DFT results

HfCoNiSi3 (space group R3m), -1% biaxial strain in the (0001) plane by LDA => density of states within about 0.2 eV of the Fermi level 0.345 states/eV per atom, energy relative to the unstrained cell 2.573 meV/atom, mean in-plane stress, positive in tension -2.708 GPa
MgHfAg4 (space group Cmmm), at 6 GPa by HSE06 => lowest optical phonon at the zone centre (negative if imaginary) 32.03 cm⁻¹
kesterite copper zinc tin selenide, -1% uniaxial strain along [001] by r2SCAN+D3(BJ) (remark: doubtful: the gap is so narrow that the bands may be crossed or inverted) => theoretical smallest direct gap 0.106 eV; vs experiment: unstrained Cu2ZnSnSe4 (tetragonal (kesterite or stannite), I-4): band gap 0.93 eV (300 K, spectroscopic ellipsometry)
BeAl2Te3Se (space group P1), +3% uniaxial strain along [100], other dimensions held by r²SCAN => lowest optical phonon at the zone centre (negative if imaginary) 77.63 cm⁻¹, mean electronic relative permittivity 6.660, long-wavelength refractive index (mean over directions) 2.581
Au2Al2SeS3 (space group C2) by HSE06 => mean distance from the Au site to its 4 nearest neighbours 2.629 Å
Sc2HfCo3 (space group P4/mmm) by PBEsol => volume 14.8 Å³/atom
ZnTlF3 (space group Pm-3m) by HSE06+BSE => binding energy of the lowest direct exciton 0.470 eV, refractive index at 589 nm with excitons 2.005
KRbNaInF6 (space group F-43m) by PBEsol+D3(BJ)-ATM => volume 15.6 Å³/atom
In5Ga2N7 (space group R3m) by r²SCAN => volume 14.4 Å³/atom
CdSnPSb (space group I212121) by PET-OMAD-S (machine-learned potential) => bulk modulus 49 GPa
cuprite (dicopper oxide), +4.5% shear strain between [110] and [001] by HSE06 => theoretical band gap 1.91 eV; vs experiment: unstrained Cu2O (Pn-3m): band gap 2.2 eV (direct)
HfS2 (hafnium disulphide) (space group R-3m), -1% uniaxial strain along [0001] by r2SCAN+D3(BJ) => energy relative to the unstrained cell 0.335 meV/atom, uniaxial stress, positive in tension -0.371 GPa
ZrAg2Au (space group I4/mmm) by r²SCAN => bulk modulus 132 GPa
Au2GeTe3 (space group Imm2) by r²SCAN => volume 30.5 Å³/atom
NbPt2SSe5 (space group P3m1) by r²SCAN => density of states within about 0.2 eV of the Fermi level 0.275 states/eV per atom
InSbS (space group P21/m) by PET-OMat-S (machine-learned potential) => shear modulus (Hill average) 11.45 GPa, Young's modulus (Hill average) 27.78 GPa, Poisson's ratio (Hill average) 0.213, longitudinal speed of sound in a polycrystal 2.496 km/s, transverse speed of sound in a polycrystal 1.507 km/s, elastic Debye temperature 160.6 K